Calculated properties

HgZn4SeTe4 (space group Cm, No. 8) by HSE06 (remark: without LO-TO splitting) → highest optical phonon frequency at Γ 204 cm^-1
Pb2SnSSe2 (space group P-3m1, No. 164), under biaxial strain of +2% in the (10-10) plane by BEEF-vdW (remark: without LO-TO splitting) → highest optical phonon frequency at Γ 189 cm^-1
LaAgOSe (space group P4/nmm, No. 129), uniaxial ε_[001] = +2%, ε⊥ = 0 by HSE06 (remark: without LO-TO splitting) → highest optical phonon frequency at Γ 440 cm^-1
tetragonal TaNi3, under biaxial strain of +2.4% in the (100) plane by HSE06 (remark: without LO-TO splitting) → highest optical phonon frequency at Γ 258 cm^-1
TeO2 (space group P212121, No. 19) by r²SCAN (remark: without LO-TO splitting) → highest optical phonon frequency at Γ 812 cm^-1 [experiment: TeO2 (P43212): highest zone-centre phonon = 786 cm⁻¹ (single crystal, 85 K, Raman scattering)]
Ga3AlN2P2 (space group Cm, No. 8) by PBEsol (remark: without LO-TO splitting) → highest optical phonon frequency at Γ 559 cm^-1
ordered AuBr0.5I0.5 (space group P-421m, No. 113) by LDA (remark: without LO-TO splitting) → highest optical phonon frequency at Γ 233 cm^-1
TiVGe4 (space group F222, No. 22) by HSE06 (remark: without LO-TO splitting) → highest optical phonon frequency at Γ 329 cm^-1
Cu2ZnSiS2Te2 (space group C2, No. 5) by B3LYP (remark: without LO-TO splitting) → highest optical phonon frequency at Γ 447 cm^-1
ordered Sc0.5Al0.5N (space group R-3m, No. 166), at 5 GPa by GAM (remark: without LO-TO splitting) → highest optical phonon frequency at Γ 665 cm^-1
AgZnSO4F (space group C2/c, No. 15), same cell size and shape as NaZnSO4F by SevenNet-l3i5 (machine-learned potential) (remark: without LO-TO splitting) → highest optical phonon frequency at Γ 1042 cm^-1
Hf3Ti2In (space group Cmmm) by PBEsol (remark: without LO-TO splitting) → highest optical phonon frequency at Γ 220 cm^-1
Hg5S2SeTe2 (space group C2/m, No. 12), same cell size and shape as Sn5S2SeTe2 by PET-OMat-S (machine-learned potential) (remark: without LO-TO splitting) → highest optical phonon frequency at Γ 202 cm^-1
RuCu8 (space group I4/mmm) by r²SCAN (remark: without LO-TO splitting) → highest optical phonon frequency at Γ 235 cm^-1
CsBaAs (space group P4/nmm, No. 129) by PBEsol (remark: without LO-TO splitting) → highest optical phonon frequency at Γ 124 cm^-1
In5N2P2Sb (space group R3m, No. 160) by PET-OMat-S (machine-learned potential) (remark: without LO-TO splitting) → highest optical phonon frequency at Γ 503 cm^-1